Computed values

CsAsH in C2/m, (010) surface, 8.5 Å film / PBEsol / specific surface energy 0.40 J m-2
WPt12 in Im-3 / WC / electronic DOS in a window of about ±0.4 eV centered on the Fermi energy 1.105 states/eV per atom
Sr3Fe2GaO9 in P-3m1, neutral Fe vacancy, 45-atom cell / r2SCAN / electronic DOS in a window of about ±0.4 eV centered on the Fermi energy 0.290 states/eV per atom / spin polarisation near the Fermi level -50.85 % / total spin magnetic moment of the cell 17 μ_B / highest spin moment of any atom 2.457 μ_B
Ca4Sn3GeN8 in R-3m, substitutional Bi on the Sn site, 1 in 6 / r2SCAN / ΔE_sub 2.93 eV
TaZnAl2 in P4/mmm, neutral Ta-on-Zn antisite, 32-atom cell, from the pure elements / r²SCAN+SOC / energy of formation 0.06 eV
LuScMn4C4 in F222 / LDA (remark: doubtful: it includes the strain energy of another functional's geometry) / ΔEf -0.41 eV/atom
LiLuSTe in P3m1, (11-20) face, 10.2 Å film / PBEsol / theoretical minimum direct band gap 1.888 eV
Mg5TiIr6, (001) film, about 13 Å thick ({110} on the underlying cubic axes), with Zn for the outermost Mg / PBEsol / theoretical VBM–CBM gap 0.00 eV
Ba2CuN2 in I4/mmm, (100) face, 8.0 Å film / r²SCAN+SOC / electronic DOS in a window of about ±0.2 eV centered on the Fermi energy 0.793 states/eV per atom
Al5As3Sb2 in Cm, (010) face, 6.2 Å film / PBEsol+D3 (remark: doubtful: it includes the strain energy of another functional's geometry) / specific surface energy 0.87 J m-2
Sc5Ru4Au in P4/mmm / r2SCAN / electronic DOS in a window of about ±0.2 eV centered on the Fermi energy 0.511 states/eV per atom
BaNCOI in Pnma, (001) face, 5.9 Å film / TM / electron affinity χ 2.11 eV
Ti5Hf2C2N5 in P-1, S substituting for N (next to 6 Ti), 1 in 10 / MACE-MPA-0 (machine-learned potential) / ΔE_sub 1.85 eV
LaNiRuGe2 in I-4m2, (100) surface, 10.2 Å film / SOGGA / theoretical VBM–CBM gap 0.00 eV
HfCoSi in I4/mmm, (100) face, 5.5 Å film / r²SCAN+rVV10 / electronic DOS in a window of about ±0.2 eV centered on the Fermi energy 0.601 states/eV per atom
LuPd2Si in Pnma, (100) face, 3.6 Å film / EV93 / electronic DOS in a window of about ±0.2 eV centered on the Fermi energy 0.635 states/eV per atom
CsMgTlCl6 in P312, (11-20) face, 9.9 Å film / r2SCAN / ionization potential 7.28 eV
Pt8GaCu7 in P2/m, far pair / r2SCAN / shortest Ga–Ga distance 5.293 Å
Hf2ZrSiC4 in P3m1 / r2SCAN (remark: doubtful) / me* 0.69 m_0
2H-WTe2 / r²SCAN+rVV10 / unit cell dimension a 3.539 Å / c-axis length 14.21 Å
Sc4TiAs5 in I4/m / HSE06 / electronic DOS in a window of about ±0.4 eV centered on the Fermi energy 0.264 states/eV per atom
ZrZn3 in P63/mmc, (0001) face, 6.5 Å film / MS-B86bl (remark: doubtful) / electronic DOS in a window of about ±0.2 eV centered on the Fermi energy 0.608 states/eV per atom
GaAlS3, neutral S vacancy (next to 2 Al and 1 Ga) in a sheet, 20-atom cell / mTASK (remark: doubtful) / electron affinity χ 3.04 eV
SrRuNiSi2 in I-4m2 / HSE06 / theoretical VBM–CBM gap 0.00 eV
Zr4CSb2As in P-3m1 / r2SCAN / electronic DOS in a window of about ±0.2 eV centered on the Fermi energy 0.482 states/eV per atom
Sr2AgZn in P4/mmm / r2SCAN / atomic volume 29.4 Å³ per atom
Nb4NiP in P4/mcc, (101) face, 7.7 Å film / HISS (remark: doubtful: it includes the strain energy of another functional's geometry) / specific surface energy 2.57 J m-2
RbMnVBr6 in P312 / r2SCAN / ΔEf -1.48 eV/atom
AgNCO in Cmcm, substitutional Na on the Ag site, 12.5% Na / HSE06+D3(BJ) / theoretical largest eigenvalue gap in the neighborhood of the Fermi level 3.716 eV / theoretical gap between the highest occupied and lowest unoccupied levels 3.716 eV [experiment: undoped AgNCO (Cmcm): optical gap 4.0 eV (optical)]
CaRuO4 in I41, neutral Ca interstitial, 24-atom cell / r2SCAN / total spin magnetic moment of the cell 2 μ_B / highest spin moment of any atom 0.682 μ_B
Cs2ZnP2Se6 in P-1, substitutional Cl on the Se site (site 1 of 6), 1 in 24 / PBEsol / total spin magnetic moment of the cell 1 μ_B / highest spin moment of any atom 0.197 μ_B
CsSrBi in P4/nmm / r2SCAN / atomic volume 50.6 Å³ per atom